beta-MoNi4, (100) face, d_slab = 8.5 Å by r²SCAN → theoretical band gap 0.0 eV; vs observed: bulk MoNi4 (I4/m): band gap 0 eV (metallic, no gap)
Co2Ge in P4/nmm, (001) face, d_slab = 11.7 Å by r²SCAN+rVV10 → theoretical band gap 0.0 eV; vs observed: bulk Co2Ge (hexagonal, P63/mmc): band gap 0 eV (metallic, no gap)